Computed values

According to HSE06, InGeTe3 (space group P-31m) has a formation energy per atom of -0.27 eV/atom.
At the phonons alone in r2SCAN, at 300 K level, LaYMg4 (space group F-43m) shows a r2SCAN electron mean free path at 300 K, including any spin-orbit correction of 3.1 nm and an intrinsic (phonon-limited) resistivity ρ at 300 K of 67.37 μΩ-cm.
According to r²SCAN, a CaTa2Al4(112) slab (space group I4/mmm) has a vacuum work function of 3.85 eV.
According to PBE0, scheelite-type LiBiF4 has a calculated lowest direct bandgap of 7.27 eV, a density of 6.17 g/cm3 and an E_compound − E_competing phases of -12 meV/atom.
At the r²SCAN level, Hf2VAl3 (space group R-3m) shows a net magnetic moment μ of 0.00 μB per atom.
According to r²SCAN, Cu2MnAlSe4 (space group I-4) has a density of 4.96 g/cm3, an E_compound − E_competing phases of 7 meV/atom, a cohesive energy (E_coh) of 3.75 eV/atom and a DOS at E_F of 0.40 per eV per atom.
At the HSE06 level, Cu2S (space group P43212) shows a frequency of the highest optical mode at Γ calculated with the HSE06 hybrid functional, neglecting LO–TO splitting of 312 cm⁻¹, a HSE06 differential Raman cross section per unit volume of the most intense peak between 150 and 450 cm⁻¹ of 558.4 10⁻⁹ per cm and steradian, a HSE06-calculated total Raman efficiency S_tot in the 150–450 cm⁻¹ window without LO lines of 1170.0 10⁻⁹ per cm and steradian, a HSE06 peak area of the strongest Raman mode in the 150–450 cm⁻¹ region, normalized to the area of the entire spectrum of 13 % and a position of the strongest Raman peak between 150 and 450 cm⁻¹ (HSE06) of 304 cm⁻¹.
At the r²SCAN level, SbO2F (space group Cc) shows a lattice thermal conductivity along the most conductive direction at 300 K (BTE, r2SCAN) of 18.31 W/(m·K).
At the r²SCAN level, Ho3SnN (space group Pm-3m) shows a transparency bandwidth above the lowest plasmon energy of 0.00 eV, a width of the photon-energy range with indefinite permittivity of 0.00 eV, a C* (CIE L*C*h) of 16, a CIELAB lightness of 66, an a* (redness/greenness) of 15 and a yellowness (b*) of -5.
At the r²SCAN level, K2AuP (space group Cmcm) shows a bulk modulus of 25 GPa.
According to r²SCAN, a calcium orthogermanate(11-20) slab (space group P-3m1) has an ionization energy of 4.20 eV.
According to HSEsol, chalcopyrite BeSiSb2 (space group I-42d) has a net magnetic moment μ of 0.00 μB per atom.
According to r2SCAN with independent particles and HSE06's gap, at long wavelengths, CuNbO3 (space group C2/m) has an IPA birefringence Δn(0) in the static limit of 0.196 and a static refractive index in the independent-particle approximation of 2.35.
At the r²SCAN level, Mn3FeGe2 (space group Ibam) shows a bulk modulus of 94 GPa.
According to ensemble Monte Carlo (on r2SCAN's valleys corrected by HSE06), Ga2TeSe2 (space group I4_1md) has an electron velocity roll-off from the peak field E_p to 2E_p of 13 %, an electron v_d,max of 0.55 10⁷ cm/s, a field required for 90% of maximum electron velocity of 71 kV/cm, a MC-simulated electron mobility μ_n along the applied field of 100 cm²/(V s), an electron ⟨E⟩ at 100 kV/cm of 0.098 eV and an average electron transit velocity for the first 50 nm traveled in a 100 kV/cm field of 0.56 10⁷ cm/s.
At the r²SCAN level, CaCd4O5 (space group I4/m) shows a lattice thermal conductivity along the most conductive direction at 300 K (BTE, r2SCAN) of 7.62 W/(m·K).
According to r²SCAN, Sr2RhGe (space group R3m) has a bulk resistivity at room temperature of 35.2 μΩ-cm.
According to r2SCAN+U, CaMn2O4 (space group Fddd) has a bulk modulus of 101 GPa.
According to r2SCAN, at 300 K with vibrations, CaBe2N2 (space group I4/mcm) has an equilibrium volume at 300 K (r2SCAN + phonons) of 10.66 Å³ per atom. In experiments on it, the volume is 10.64 Å³/atom (diffraction).
At the r²SCAN level, Sr2CaO3 (space group Fddd) shows a formation energy per atom of -3.03 eV/atom.
According to r²SCAN, Ba2N2Br (space group C2/c) (remark: the magnetic order is undecided) has a net magnetic moment μ of 0.03 μB per atom.
At the HSE06 level, GaSiO3 (space group I41/a) shows a calculated energy band gap of 4.42 eV.
At the PBEsol level, Pd5InAl2 (space group I4/mmm) shows a net magnetic moment μ of 0.00 μB per atom.
At the r²SCAN level, Na3Sn5 (space group I4/mmm) shows a net magnetic moment μ of 0.00 μB per atom.